Simulation summary

Formula & Space group & Case & Functional & Calculated E$_{gap}$ [eV] & experiment \\
\hline
AlNb$_{2}$ & I4/mcm, #140 & - & HSE06 & 0.00 & AlNb2 (P42/mnm): band gap 0 eV (a metal, no gap) \\
10H-SiC & P3m1 & at 12 GPa & r2SCAN & 2.38 & SiC (4H, P63mc) at ambient pressure: band gap 3.2 eV (300 K) \\
MgSrNH & R3m, #160 & - & DSH & 3.17 & - \\
GaAlInBP4 & Pm & - & r2SCAN & 0.88 & - \\
InGaN2 & R3m & +1% biaxial strain in the (0001) plane & PBEsol+D3(BJ) & 0.25 & In0.5Ga0.5N (alloy, wurtzite, P63mc): band gap 1.75 eV (film, 295 K, optical absorption) \\
CuCNSe & R3m & on the lattice of CuCNS & HSEsol & 2.75 & - \\
ordered Sc$_{0.5}$Al$_{0.5}$N & Cmmm, #65 & - & HSE06 & 2.01 & - \\
CdSnSeTe & P6$_{3}$mc, #186 & fixed SnZnSeTe cell & r2SCAN+rVV10 & 0.42 & - \\
Zn$_{3}$Pt$_{2}$Y & Imm2, #44 & fixed YPt$_{2}$Au$_{3}$ cell & PBEsol & 0.00 & - \\
Fe$_{2}$Pt$_{5}$Ni & I4/mmm, #139 & (001) biaxial strain, ε = -3.6% & r2SCAN & 0.00 & - \\
MgZn2Sn3O6 & Fmm2 & - & HSE06 & 2.52 & - \\
GeTe$_{2}$ & Fdd2, #43 & (001) biaxial strain, ε = -1.5% & r2SCAN & 0.83 & GeTe2 (phase not stated): optical gap 0.81 eV (film, annealed at 160 °C, partly crystallised, Tauc plot) \\